Computed values

Calculations on the silver mercury indium telluride AgHg2InTe4 (space group I-42m, #121) with PET-OMAD-S (machine-learned potential) (remark: without LO-TO splitting) yield a maximum zone-center phonon frequency (no LO-TO splitting) of 160 cm-1.

Calculations on TaNbPdNi (space group P4mm) with PET-OMat-S (machine-learned potential) (remark: without LO-TO splitting) yield a maximum zone-center phonon frequency (no LO-TO splitting) of 217 cm-1.

Calculations on the cesium tantalum nitride CsTaN2 (space group Fd-3m, #227) (with the lattice vectors of CsVN2) with PET-OMat-S (machine-learned potential) (remark: without LO-TO splitting) yield a maximum zone-center phonon frequency (no LO-TO splitting) of 1422 cm-1.

Calculations on Al2GeS (space group I-42d, #122) (under biaxial strain of -1.5% in the (110) plane) with LDA (remark: without LO-TO splitting) yield a maximum zone-center phonon frequency (no LO-TO splitting) of 403 cm-1.

With PET-MAD-S 1.6 (machine-learned potential), we obtain for Zn5S2Se3 (space group Imm2) (remark: without LO-TO splitting) a maximum zone-center phonon frequency (no LO-TO splitting) of 320 cm-1.

With r²SCAN, we obtain for the rubidium magnesium antimonide RbMg4Sb3 (space group P4/mmm, #123) (remark: without LO-TO splitting) a maximum zone-center phonon frequency (no LO-TO splitting) of 278 cm-1.

With GGA-PBEsol, we obtain for Ta2O5 (space group Fdd2) (on the lattice of V2O5) (remark: without LO-TO splitting) a maximum zone-center phonon frequency (no LO-TO splitting) of 878 cm-1.

With r²SCAN, we obtain for the Ni-Cu-In compound NiCuIn4 (space group P4/mmm, #123) (remark: without LO-TO splitting) a maximum zone-center phonon frequency (no LO-TO splitting) of 192 cm-1.

With LDA, we obtain for HfZr2Cu (space group P4/mmm) (+1.6% biaxial strain in the (001) plane, other dimensions held) (remark: without LO-TO splitting) a maximum zone-center phonon frequency (no LO-TO splitting) of 175 cm-1.

With GGA-PBEsol, we obtain for the Pt-Ni-Cu compound PtNi2Cu3 (space group P-6m2, #187) (remark: without LO-TO splitting) a maximum zone-center phonon frequency (no LO-TO splitting) of 285 cm-1.

With r²SCAN, we obtain for CV2 (space group P-3m1, #164) (+3% strain along [0001], no Poisson relaxation) (remark: without LO-TO splitting) a maximum zone-center phonon frequency (no LO-TO splitting) of 669 cm-1.

With HSE06+D3, we obtain for CBrN (space group Pmmn) (at 6 GPa) (remark: without LO-TO splitting) a maximum zone-center phonon frequency (no LO-TO splitting) of 2349 cm-1. As measured, CBrN (Pmmn) at ambient pressure has a highest zone-centre phonon of 2190 cm⁻¹ (polycrystal, 78 K, Raman).